[r²SCAN+rVV10] As2S1.125Se1.875 in P21/c, no. 14, configurationally random alloy: average volume per atom = 25.3 A^3/atom
[r²SCAN] LuV0.75P0.25O4 in I41/amd, no. 141, configurationally random alloy: average volume per atom = 12.4 A^3/atom
[r²SCAN+U] CaV0.75Mo0.25O3 in Pnma, no. 62, configurationally random alloy: average volume per atom = 11.1 A^3/atom
[r²SCAN] Al0.25Mn0.75B2 in P6/mmm, no. 191, configurationally random alloy: average volume per atom = 8.1 A^3/atom
[r²SCAN] lammerite (Cu3(AsO4)2) in P21/c: average volume per atom = 11.4 A^3/atom [experiment: volume 11.85 Å³/atom (diffraction)]
[r²SCAN] Bi2W2O9 in Pbcn: average volume per atom = 13.6 A^3/atom [experiment: volume 13.41 Å³/atom (298 K, diffraction)]
[r²SCAN] AcVGe3 in P63/mmc: average volume per atom = 20.9 A^3/atom
[r²SCAN] NbNi0.25Cr0.75P in Pnma, no. 62, configurationally random alloy: average volume per atom = 13.4 A^3/atom
[r²SCAN+rVV10] In2Se5 in Cc: average volume per atom = 27.7 A^3/atom
[r²SCAN+rVV10] ZnWO4 (zinc tungsten oxide) in C2/c, no. 15: average volume per atom = 11.8 A^3/atom [experiment: ZnWO4 (P2/c): volume 11.07 Å³/atom (293 K, diffraction)]
[r²SCAN] Nb4GaS8 in F-43m, no. 216: average volume per atom = 19.4 A^3/atom [experiment: volume 19.14 Å³/atom (293 K, diffraction)]
[r²SCAN] Co2MnSi0.75Sn0.25 in Fm-3m, no. 225, configurationally random alloy: average volume per atom = 11.4 A^3/atom
[r²SCAN+rVV10] Sb4S3 in R-3m: average volume per atom = 26.4 A^3/atom
[r²SCAN] ZrSiS0.5Se0.5 in P4/nmm, no. 129, configurationally random alloy: average volume per atom = 17.9 A^3/atom
[r²SCAN+rVV10] Ge0.875Cu0.125Se in Pnma, no. 62, configurationally random alloy (remark: The cell didn't keep the structure that is given, since its atoms moved up to 0.9 Å from their sites, so its values are those of a distorted form): average volume per atom = 23.4 A^3/atom
[r²SCAN] Zr6Fe0.25Pt0.75Sb2 in P-62m, no. 189, configurationally random alloy: average volume per atom = 21.8 A^3/atom
[r²SCAN] SrHf0.5Zr0.5O3 in I4/mcm, no. 140, configurationally random alloy (remark: The cell didn't keep the structure that is given, since the atoms of one kind of site moved 0.35 Å together, so its values are those of a distorted form): average volume per atom = 13.8 A^3/atom
[r²SCAN+rVV10] In3SeF7 in P3m1, no. 156: average volume per atom = 20.7 A^3/atom
[r²SCAN] MnIr0.25Ga0.75 in P4/mmm, random alloy: average volume per atom = 14.3 A^3/atom
[r²SCAN+U] Ti6Sr2O13 in C2/m, no. 12: average volume per atom = 12.4 A^3/atom [experiment: volume 12.38 Å³/atom (diffraction)]
[r²SCAN+U] SrBaTi6O13 in C2/m, random alloy: average volume per atom = 12.6 A^3/atom
[r²SCAN+rVV10] Cd4Te3Se in R3m: average volume per atom = 33.0 A^3/atom
[r²SCAN] Mg1.762Mn0.238Si in Fm-3m, no. 225, configurationally random alloy: average volume per atom = 20.7 A^3/atom
[r²SCAN+rVV10] In3BiS6 in P21/m, no. 11: average volume per atom = 23.1 A^3/atom